Calculated properties

Formula; Symmetry; experiment; Theory; Remark; Calculated energy gap [eV]
NaBiTeS; P4/nmm, tetragonal; -; DFT-HSE06; -; 1.09
Mg₄Ti₇N₁₂; C2, monoclinic; -; DFT-HSE06; -; 1.04
Pd3GeSi2; P21/c; -; DFT-r2SCAN; -; 0.00
Hf₁₁MoN₁₆; P4̄, tetragonal; -; r2SCANh; -; 0.68
beta-rhenium dioxide; -; -; DFT-HSE06; -; 1.08
Mg₆TiO₈; C2/m, monoclinic; -; DFT-HSE06; -; 4.44
ReAlGe; I4mm, tetragonal; -; DFT-r2SCAN; -; 0.25
magnesium silicon arsenide; Pna2₁, orthorhombic; MgSiAs2 (I-42d): band gap = 1.83 eV; DFT-HSE06; -; 2.08
TaAsO4; Pna21; -; DFT-HSE06; -; 4.49
Y₃Al₃V₂O₁₂; Ia3̄d, cubic; -; DFT-HSE06; -; 3.23
Ca₄Be₃Au₂N₄; Amm2, orthorhombic; -; DFT-r2SCAN; -; 0.00
lithium borocarbide; P6₃/mmc, hexagonal; -; DFT-HSE06; -; 1.61
indium oxide; Pbcn, orthorhombic; In2O3 (cubic bixbyite, Ia-3): band gap = 2.9 eV (indirect); DFT-HSE06; -; 2.48
Cu2Mg8S9; P-31m; -; DFT-HSE06; -; 2.83
ordered HgSe₀.₅S₀.₅; P4̄m2, tetragonal; -; r2SCAN+rVV10; -; 0.00
BaAuSi; P213; -; DFT-r2SCAN; -; 0.00
silver indium sulfide; Pna2₁, orthorhombic; band gap = 1.94 eV (powder, diffuse reflectance); DFT-HSE06; -; 1.61
BaZnGe; P6̄m2, hexagonal; -; DFT-r2SCAN; -; 0.00
NaGa3O5; C2/m; -; DFT-HSE06; -; 4.18
ZnIn₂GeN₄; I4̄, tetragonal; -; DFT-HSE06; -; 1.51
scandium(III) telluride; Fddd, orthorhombic; -; DFT-r2SCAN; without spin-orbit coupling; 0.35
Cu₅C₃N; P3m1, trigonal; -; DFT-HSE06; -; 0.00
BiAlO₃; R3̄, rhombohedral; -; DFT-HSE06; -; 4.30
Sr₇Al₂Se₉; P312, trigonal; -; DFT-HSE06; -; 2.59
germanium dioxide; Pnma, orthorhombic; GeO2 (rutile, P42/mnm): band gap = 4.6 eV (single crystal, spectroscopic ellipsometry); DFT-HSE06; -; 5.00
Hf₅Ge₃Si₂O₂₀; I4̄, tetragonal; -; DFT-HSE06; -; 6.31
tetragonal sodium thioantimonate; P4̄2₁c, tetragonal; -; DFT-HSE06; -; 3.10
Fe₃Co₄Si; Im3̄m, cubic; -; DFT-r2SCAN; -; 0.00
InGaS3; R3m; InGaS3 (P61): band gap = 2.73 eV (imaging spectroscopic ellipsometry); DFT-HSE06; -; 2.02
BeSn(BO₃)₂; R3̄, rhombohedral; -; DFT-HSE06; -; 5.81
Cs3Cu3Sb2O8; R-3m; -; DFT-r2SCAN; -; 1.78
GaZrS₃Br; R3̄, rhombohedral; -; DFT-HSE06; -; 1.63